First-principles data

Sr2AlSi (No. 11) by r2SCAN meta-GGA -> real part ε1 of the complex permittivity for 633 nm light 4.2, imaginary part of the dielectric function at 633 nm 14
C14H14Cl2N4Zn (P21) by r2SCAN+rVV10 -> m*h,b 6.0 m_0, hole eff. mass (9° from bc-plane normal) 6.6 m_0, mh at 9° to [001] 12 m_0
CeHg2 (P6/mmm) by r2SCAN meta-GGA -> average volume of cerium atoms by Bader partitioning 22.3 Å3, average volume of mercury atoms by Bader partitioning 26.3 Å3
RbCaTaS4 (No. 11) by r2SCAN+rVV10 -> me*[010] 0.71 m_0, electron effective mass at 20° from the c axis 2.0 m_0, me* at 20° from the (100) plane normal 4.4 m_0
Tl2RuF6 (C2/m) by r2SCAN meta-GGA -> largest local spin moment inside an integration sphere 1.15 μ_B
Ba6Pt2Ag (R3) by r2SCAN meta-GGA -> atomic volume 46.9 A^3/atom
Co2ZnAl (No. 123) by r2SCAN meta-GGA -> per-atom electron population of the occupied Co(3d) states 8.1, centre of gravity of the occupied Co 3d states with respect to the Fermi energy -1.62 eV, per-atom electron population of the occupied Zn(3d) states 9.9, centre of gravity of the occupied Zn 3d states with respect to the Fermi energy -7.16 eV, per-atom electron population of the occupied Al(3p) states 2.5, centre of gravity of the occupied Al 3p states with respect to the Fermi energy -4.08 eV
RbYPuCl6 (P-31c) by r2SCAN+rVV10 -> shortest Y–Cl bond length 2.65 Å, shortest Pu–Cl bond length 2.84 Å, shortest Rb–Cl bond length 3.23 Å
K7O2ICl2 (No. 139) by r2SCAN+rVV10 -> electron density-of-states effective mass 0.53 m_0, Nc at 300 K 9.6e+18 cm⁻³, ΔE to next CB 1.05 eV, hole mass 1.9 m_0, effective hole mass for density of states calculations 5.3 m_0, valence-band effective DOS at 300 K 3.1e+20 cm⁻³
AlCrSe3 (No. 62) by r2SCAN meta-GGA -> electric field gradient (EFG) Vzz at aluminum nuclei -0.59 ×10²¹ V/m², Al-site field-gradient asymmetry parameter 0.87, absolute value of eQV_zz/h at the aluminum nucleus 2.10 MHz, position of the highest-frequency peak in the aluminum NQR spectrum 0.567 MHz, electric field gradient (EFG) Vzz at chromium nuclei 0.84 ×10²¹ V/m², Cr-site field-gradient asymmetry parameter 0.70
Y7Rh3 (P63mc) by r2SCAN meta-GGA -> shortest Y–Rh bond length 2.81 Å
Sr5In2Bi (I4/mcm) by r2SCAN meta-GGA -> density of states at the Fermi energy 0.42 per eV per atom
Hf2TiN3 (No. 139) by r2SCAN meta-GGA -> K0 276 GPa
VCoPdPt (No. 119) by r2SCAN meta-GGA -> mean ε2 over 800–2500 nm (interband only, no Drude term) 53
K2ReCl4F2 (No. 139) by r2SCAN+rVV10 -> electron mass m* in the basal (ab) plane 9.0 m_0
RbAuTe2 (No. 127) by r2SCAN+rVV10 -> B/G 1.93, speed of longitudinal sound waves 2.41 km s⁻¹, vt 1.33 km s⁻¹, Debye sound velocity vD 1.48 km s⁻¹, T_Debye 135 K, κph,min 0.26 W/m-K
LaMg2Ga4 (No. 71) by r2SCAN meta-GGA -> bare Drude plasma energy 4.06 eV, lowest principal unscreened plasma frequency 2.45 eV, lowest plasmon frequency 13.39 eV, solar absorptance of an opaque sample 45 %, T_lum (film thickness 10 nm) 20 %, spectral extent of optical hyperbolicity 0.00 eV
Sc3RhAl3Si2 (P-62m) by r2SCAN meta-GGA -> E_form -0.90 eV per atom
Ta5VIr2 (No. 115) by r2SCAN meta-GGA -> bare Drude plasma energy 3.71 eV, lowest plasmon frequency 23.50 eV, solar absorptance of an opaque sample 36 %, T_lum (film thickness 10 nm) 11 %, spectral extent of optical hyperbolicity 0.00 eV, mean ε2 over 800–2500 nm (interband only, no Drude term) 55
AuZn2 (No. 63) by r2SCAN meta-GGA -> bandgap calculated with spin–orbit coupling (SOC) 0.00 eV
CuZn2MnS4 (No. 121) by r2SCAN meta-GGA -> orbital-resolved DOS at EF for Cu 3d (eV⁻¹ per Cu atom) 0.75, orbital-resolved DOS at EF for Zn 3d (eV⁻¹ per Zn atom) 0.016, orbital-resolved DOS at EF for Mn 3d (eV⁻¹ per Mn atom) 0.38, orbital-resolved DOS at EF for S 3p (eV⁻¹ per S atom) 0.40
GdFe4B (P6/mmm) by r2SCAN meta-GGA (remark: One compound that might be among its lowest competing phases, Gd2Fe7B7 (from the Materials Project, space group Pccn, with 128 atoms in its primitive cell), went uncalculated, so the energy above the hull may be too low) -> hull distance 0.0 meV/atom
TiCo4Si2 (No. 136) by r2SCAN meta-GGA -> absolute value of eQV_zz/h at the cobalt nucleus 13.2 MHz, position of the highest-frequency peak in the cobalt NQR spectrum 2.52 MHz, electric field gradient (EFG) Vzz at silicon nuclei 1.89 ×10²¹ V/m², Si-site field-gradient asymmetry parameter 0.76
Ba2Ir2In3Sn (No. 8) by r2SCAN meta-GGA -> orbital-resolved DOS at EF for Ba 5d (eV⁻¹ per Ba atom) 0.32, orbital-resolved DOS at EF for Ir 5d (eV⁻¹ per Ir atom) 0.49, orbital-resolved DOS at EF for In 5s (eV⁻¹ per In atom) 0.049, orbital-resolved DOS at EF for In 5p (eV⁻¹ per In atom) 0.38, orbital-resolved DOS at EF for Sn 5s (eV⁻¹ per Sn atom) 0.034, orbital-resolved DOS at EF for Sn 5p (eV⁻¹ per Sn atom) 0.41